Computed values

At the r2SCAN, with independent particles level, orthorhombic PdAgO<sub>2</sub> in #47 (gap: HSE06) shows an absorber thickness for OD = 3 at λ = 193 nm of 67 nm, a film refractive index at 193 nm of 1.90 and a film extinction coefficient at 193 nm of 1.59.
At the revTPSS level, AgAl5 in R-3m shows a theoretical energy gap of 0.00 eV.
At the r²SCAN level, L21 AlVFe<sub>2</sub> shows an E<sub>form</sub> of -0.26 eV atom⁻¹.
According to r²SCAN, Dy2YPbB in P4/mmm has a calculated density of 8.27 g/cc, a decomposition energy ΔE<sub>d</sub> (compound minus competing phases) of 39 meV atom⁻¹ and a density of states at the Fermi energy of 0.25 per eV per atom.
According to r²SCAN, orthorhombic Ge<sub>15</sub>Si<sub>3</sub>Se<sub>28</sub>S<sub>8</sub> in #16 (gap: own, wavelength: 589, thickness: 500) has a theoretical absorption onset offset E<sub>onset</sub> − E<sub>g</sub> of 0.20 eV, a theoretical Kane energy parameter of the lowest vertical band-to-band transition of 0.04 eV, a refractive index at a wavelength of 589 nm of 2.31 and a birefringence value (Δn) at λ = 589 nm of 0.402.
At the r²SCAN level, orthorhombic PdZr<sub>2</sub>Sc in #63 shows a bulk elastic modulus of 96 GPa.
According to HSE06, orthorhombic K<sub>2</sub>B<sub>2</sub>S<sub>5</sub> in #60 has a theoretical energy gap of 3.69 eV.
According to PBEsol, tetragonal Ta<sub>3</sub>HfC<sub>2</sub>N<sub>2</sub> in #123 has a calculated density of 14.69 g/cc, a decomposition energy ΔE<sub>d</sub> (compound minus competing phases) of 95 meV atom⁻¹ and a density of states at the Fermi energy of 0.34 per eV per atom.
At the r²SCAN level, a (112)-oriented tetragonal AuCaSi<sub>3</sub> surface in #107 shows a specific surface energy of 0.78 J/m2.
In the lab, TiO2 (P42/mnm) shows a volume of 10.41 Å³/atom (diffraction). At the r²SCAN level, monoclinic TiO<sub>2</sub> in #12 shows a V/N of 13.0 Å3/atom.
At the HSE06 level, trigonal Cr<sub>2</sub>Ni<sub>2</sub>Ge<sub>2</sub>O<sub>9</sub> in #165 (temperature: 300) shows a Γ<sub>4ph</sub>/Γ<sub>total</sub> of heat-carrying modes (300 K, BTE, HSE06) of 2.6 % and a Λ at κ<sub>cum</sub>/κ<sub>L</sub> = 0.5 (HSE06 phonon BTE, 300 K) of 108.1 nm.
According to r²SCAN, orthorhombic AuRbO<sub>2</sub> in #47 has an E<sub>form</sub> of -0.88 eV atom⁻¹.